MACE-MPA-0+D3(BJ) (machine-learned potential) run on lanthanum rhenium oxide (La3ReO8) (Cmcm), uniaxial strain ε = -0.5% along [100] finished: energy relative to the unstrained structure = 0.114 meV per atom, uniaxial normal stress (compression negative) = -0.519 GPa
MACE-MPA-0 (machine-learned potential) run on Ru5Pt3Ni2 intermetallic (P2/m) finished: formation energy from the elements = 0.1 eV atom⁻¹
GGA-PBEsol run on strontium tin zirconium oxide (Sr2SnZrO6) (Pmm2), external pressure of 12 GPa finished: conduction-band effective mass = 0.34 m_0
GGA-PBE run on TmCo4B (P6/mmm) finished: formation energy from the elements = -0.3 eV atom⁻¹
CHGNet 0.3.0 (machine-learned potential) run on MnV (Pm-3m) finished: arithmetic mean of the Voigt and Reuss shear moduli = 32.71 GPa, Young's modulus (Voigt–Reuss–Hill average) = 92.88 GPa, elastic constant C11 = 242.7 GPa, elastic constant C12 = 167.5 GPa, elastic constant C44 = 29.81 GPa, Hill-averaged Poisson ratio = 0.420
LAK run on Ge3SiO8 (C2/m), +2% uniaxial strain along [001] finished: volume = 9 Å3/atom
rev-vdW-DF2 run on SeTe7V4 (P3m1), in the unit cell of Mo4SeTe7 finished: total magnetic moment per atom = 0.3 μB per atom
rev-vdW-DF2 run on PbBr2 (Cmce), -1% biaxial strain in the (001) plane finished: a = 4.416 Å, unit cell dimension b = 7.466 Å, c = 13.12 Å, density = 5.634 g/cm^3, average nearest-neighbor distance = 3.045 Å, minimum first-shell distance around Pb = 3.045 Å; vs lab value: unstrained PbBr2 (Pnma): density = 6.66 g/cm³ (given as specific gravity)
GGA-PBE run on titanium tantalum cobalt silicide (TiTaCo2Si2) (P21/m) finished: density = 8.465 g/cm^3, average nearest-neighbor distance = 2.395 Å, a = 6.178 Å, unit cell dimension b = 3.672 Å, c = 6.967 Å, conventional unit-cell parameter β = 90.04 deg
r²SCAN run on cobalt platinum nickel silicide (CoPtNi2Si4) (Pm), (001) plane strained biaxially by +2% finished: density of states within about 0.2 eV of the Fermi energy = 0.275 states/eV per atom, energy relative to the unstrained structure = 10.15 meV per atom, mean in-plane stress (negative in compression) = 6.280 GPa
GLLB-SC run on lead oxide (PbO), two-dimensional crystal, in-plane strain: +1.5%, biaxial finished: directional harmonic mean hole mass ⟨1/mh*⟩⁻¹ = 1.903 m_0
GGA-PBE run on wurtzite MgS (P63mc) finished: density = 2.026 g/cm^3, average nearest-neighbor distance = 2.465 Å, a = 4.054 Å, c = 6.492 Å, average of the 4 shortest interatomic distances from the Mg site = 2.467 Å; vs lab value: MgS (cubic, Fm-3m): density = 2.68 g/cm³ (298 K)
HSE06@PBE run on KS (P-62m) finished: calculated E_gap = 2.6 eV
PET-OMat-S (machine-learned potential) run on PdFe2 intermetallic (P-3m1) finished: formation energy from the elements = 0.1 eV atom⁻¹
GGA-PBE run on cobalt nickel silicide (Co3Ni2Si10) (Immm), uniaxial strain ε = -1.2% along [100] finished: a = 3.748 Å, unit cell dimension b = 5.419 Å, c = 19.03 Å, density = 4.940 g/cm^3, average nearest-neighbor distance = 2.302 Å, minimum first-shell distance around Ni = 2.319 Å
r²SCAN run on Ga3P2Sb (P3m1), -3% biaxial strain in the (0001) plane finished: calculated E_gap = 0.2 eV; vs lab value: Ga3P2Sb (alloy, F-43m): band gap = 1.7 eV (film, spectroscopic ellipsometry)
r²SCAN run on Cu2S3SeSnZn (C2) finished: volume = 21 Å3/atom
MACE-MPA-0 (machine-learned potential) run on gallium aluminum nitride (GaAl2N3) (Cm), (001) plane strained biaxially by +1% finished: volume = 11 Å3/atom
GGA-PBE run on strontium lead zirconium oxide (SrPbZr2O6) (P4/mmm) finished: volume = 15 Å3/atom
MACE-MPA-0 (machine-learned potential) run on lanthanum rhenium oxide (La2ReO5) (P4/n) finished: K0 = 132 GPa
GFN1-xTB (tight binding) run on GeSi (Pmma), (100) plane strained biaxially by -1% finished: energy relative to the unstrained structure = 2.199 meV per atom, mean in-plane stress (negative in compression) = -1.495 GPa
PBE+D3(BJ) run on Al3B5N8 (Pm) finished: volume = 10 Å3/atom
MACE-MPA-0 (machine-learned potential) run on barium osmium cadmium carbide (Ba2OsCdC6) (Fm-3m) finished: formation energy from the elements = 1.6 eV atom⁻¹
SevenNet-0 (machine-learned potential) run on potassium lithium tantalum oxide (KLiTa2O6) (Pmm2) finished: volume = 13 Å3/atom